DFT results

formula; symmetry; case; functional; remark; result; observed
ordered HfS1.6Se0.4; P3m1; substitutional Cl impurity at the Se site (Cl_Se) (site 1 of 2), 1/6 substitution; rVV10; doubtful: the moment doesn't fit the electron count, so bands are partly filled on this k-mesh; "net spin moment of the cell 0.506 μB; largest spin moment on one atom 0.072 μB"; -
Bi2PoSe2; R3m; sheet, 1 layer; HSE06+D3(BJ); -; calculated band gap 1.22 eV; -
Ba3ScPb2O9; P-3m1; neutral Pb vacancy, 30-atom cell; PBEsol; doubtful: the cell, or its vacuum, may be too small for this result; density of states within about 0.4 eV of the Fermi level 0.562 states/eV per atom; -
Mg3Au2Ag2; R-3m; (0001) surface, 13.4 Å film; r²SCAN+SOC; doubtful: it includes the strain energy of another functional's geometry; surface energy 0.97 J/m2; -
V2Mn3Al; P4/mmm; substitutional Re impurity at the Mn site (Re_Mn) (next to 6 Mn and 8 V), 1/12 substitution; SevenNet-l3i5 (machine-learned potential); -; substitution energy 0.12 eV; -
m-zirconia; -; substitutional Ru impurity at the Zr site (Ru_Zr), 1/8 substitution; HSE06; -; "calculated widest gap near the Fermi level 2.143 eV; calculated gap between filled and empty levels 2.143 eV; net spin moment of the cell 2 μB; largest spin moment on one atom 1.283 μB"; undoped ZrO2 (P21/c): band gap 5.5 eV
Ir2RhCoAl4; R-3m; -; PBEsol+DMFT; -; "largest lasting moment of a d shell in the paramagnet 0.316 μB; largest instantaneous moment of a d shell 1.371 μB"; -
MnCo5Al4; P4/mmm; neutral Co vacancy (site 1 of 3), 40-atom cell, from the pure elements; vdW-DF2; doubtful: it includes the strain energy of another functional's geometry; defect formation energy 1.07 eV; -
Au2CuSn3; P21/m; substitutional Pd impurity at the Cu site (Pd_Cu), 1/4 substitution; r2SCAN; -; density of states within about 0.4 eV of the Fermi level 0.340 states/eV per atom; -
LaScNi2Sn2; P-3m1; -; r2SCAN; -; energy of formation -0.71 eV/atom; -
PrCo2B2; I4/mmm; (101) face, d_slab = 13.2 Å; PBEsol; -; "density of states within about 0.2 eV of the Fermi level 1.545 states/eV per atom; spin polarisation near the Fermi level 66.57 %; largest spin moment on one atom 2.016 μB"; -
B2 NiAl; Pm-3m; Pt substituting for Al, 1 in 16; r2SCAN; -; density of states within about 0.4 eV of the Fermi level 0.436 states/eV per atom; -
ordered GaP0.5Sb0.5; P3m1; substitutional S impurity at the Sb site (S_Sb) (site 2 of 2), 1/8 substitution; LDA; -; calculated gap between filled and empty levels 0.000 eV; -
MnFe5Pd3Ni3; Cm; neutral Ni vacancy (V_Ni) (site 3 of 3), 36-atom cell, chemical potentials of the pure elements; vdW-DF2; doubtful: it includes the strain energy of another functional's geometry; defect formation energy 1.01 eV; -
Mg3BN3; P4/mmm; C substituting for B, 1 in 8; HSE06; doubtful: it includes the strain energy of another functional's geometry; substitution energy 3.42 eV; -
La2AgCu3As4; C222; substitutional Zn impurity at the As site (Zn_As) (site 2 of 3), 1/12 substitution; HSE06; -; density of states within about 0.4 eV of the Fermi level 0.143 states/eV per atom; -